* CdZn3S4 (Amm2): Stillinger-Weber (force field) average volume per atom 23.4 Å^3/atom
* tetragonal AIS: LDA average volume per atom 23.5 Å^3/atom [expt.: volume 24.16 Å³/atom (diffraction)]
* AuPd (R-3m): PET-OMat-S (machine-learned potential) average volume per atom 16.6 Å^3/atom
* Suzuki-type VLi6Cl8: r2SCAN average volume per atom 17.7 Å^3/atom [expt.: volume 18.18 Å³/atom (diffraction)]
* Ga4AlAsSb4 (Cm): r2SCAN average volume per atom 27.7 Å^3/atom
* MoWSe4 (P-6m2): r²SCAN+D3(BJ) average volume per atom 20.5 Å^3/atom
* Al3Ni2Ru (P2/m): PBEsol average volume per atom 12.3 Å^3/atom
* 2H-WTe2 (P63/mmc): r²SCAN+rVV10 average volume per atom 25.7 Å^3/atom
* CdZnC2O6 (R-3): PET-OMat-S (machine-learned potential) average volume per atom 10.9 Å^3/atom
* Ni3Pt (P4/mmm): PBEsol average volume per atom 11.7 Å^3/atom
* NiPdGe2 (Pmn2_1): PBE average volume per atom 15.5 Å^3/atom
* Zn3CdHg2S6 (P1): PET-OMat-S (machine-learned potential) average volume per atom 23.2 Å^3/atom
* GaAl3N4 (Pm-3m): PBEsol average volume per atom 8.6 Å^3/atom
* orthorhombic tridymite (silicon dioxide) (C222_1): PBE average volume per atom 15.7 Å^3/atom [expt.: volume 15.08 Å³/atom (diffraction)]
* 3R-molybdenum diselenide (R3m): LDA average volume per atom 19.3 Å^3/atom
* CoPdO2 delafossite: PBE average volume per atom 10.6 Å^3/atom